Q: What does SevenNet-0 (machine-learned potential) give for post-perovskite RuCaO<sub>3</sub>?
A: The bulk modulus is 143 GPa.

Q: What does DFT (PBE) give for a two-dimensional crystal of TiZrSe<sub>2</sub>Te<sub>2</sub> (in-plane ε<sub>xx</sub> = ε<sub>yy</sub> = +1.5%) (remark: without LO-TO splitting)?
A: The highest zone-center phonon is 262 cm-1.

Task: estimate the DFT-LDA result for HfC (P3m1).
Answer: density of states within about 0.2 eV of the Fermi level 0.368 states/eV per atom

Q: What does DFT (PBEsol) give for NiCoTi<sub>2</sub>Si<sub>2</sub> (#38) ((010)-plane biaxial strain: -3%)?
A: The lattice constant a is 7.100 Å, the lattice constant b is 10.67 Å, the lattice constant c is 5.815 Å, the density is 6.094 g/cm³, the mean distance to the nearest neighbour is 2.347 Å and the shortest distance from Co to its first shell of neighbours is 2.267 Å.

Task: estimate the PBE+D3 result for 2H delafossite InCuO<sub>2</sub> ((0001)-plane biaxial strain: -2%).
Answer: calculated smallest direct gap 0.655 eV

Q: What does PBE+D3(BJ) give for GaCuBr<sub>4</sub> (#10)?
A: The lowest optical phonon at the zone centre (negative if imaginary) is -131.9 cm⁻¹.

Q: What does DFT (PBE) give for ordered Sc<sub>0.75</sub>In<sub>0.25</sub>N (#221) ((001)-plane biaxial strain: -1.6%)?
A: The volume is 11.7 Å³/atom.

Q: What does r2SCAN meta-GGA give for V<sub>2</sub>BaNaO<sub>6</sub> (#123)?
A: The magnetic moment is 0.10 μB/atom.

Q: What does DFT (PBEsol) give for TiTlCsCl<sub>6</sub> (#156)?
A: The electron effective mass is 2.25 m_e.

Q: What does PET-MAD-S 1.6 (machine-learned potential) give for Mg<sub>2</sub>Sr<sub>2</sub>Li<sub>2</sub>O<sub>5</sub> (#164)?
A: The volume is 11.7 Å³/atom.

Q: What does DFT (PBEsol) give for Cs2SnCdBr3Cl3 (Pmmm) (on the lattice of Cs2SnGeBr3Cl3)?
A: The density of states within about 0.2 eV of the Fermi level is 0.022 states/eV per atom.

Q: What does SevenNet-l3i5 (machine-learned potential) give for ScLaO<sub>3</sub> (#156)?
A: The elastic constant C11 is 162.5 GPa, the elastic constant C12 is 129.4 GPa, the elastic constant C13 is 56.44 GPa, the elastic constant C33 is 100.3 GPa and the elastic constant C44 is 48.11 GPa.

Q: What does DFT-LDA give for CuGeSb<sub>2</sub>S<sub>5</sub> (#156) ((0001)-plane biaxial strain: +0.5%)?
A: The density of states within about 0.2 eV of the Fermi level is 0.446 states/eV per atom, the energy relative to the unstrained cell is 0.378 meV/atom and the mean in-plane stress, positive in tension is 0.590 GPa.

Task: estimate the DFT (PBE) result for Ti2CN (R-3m).
Answer: density of states within about 0.2 eV of the Fermi level 0.335 states/eV per atom and mean Fermi velocity 5.890 10⁵ m/s

Q: What does DFT-LDA give for Ta<sub>2</sub>O<sub>5</sub> (#25) ((001)-plane biaxial strain: +1.6%)?
A: The volume is 12.4 Å³/atom.
Experiment gives unstrained Ta2O5 (Pmmm) a volume of 12.73 Å³/atom (diffraction).

Q: What does DFT (PBEsol) give for Al<sub>2</sub>GaSc<sub>2</sub>Sb<sub>5</sub> (#9)?
A: The volume is 31.2 Å³/atom.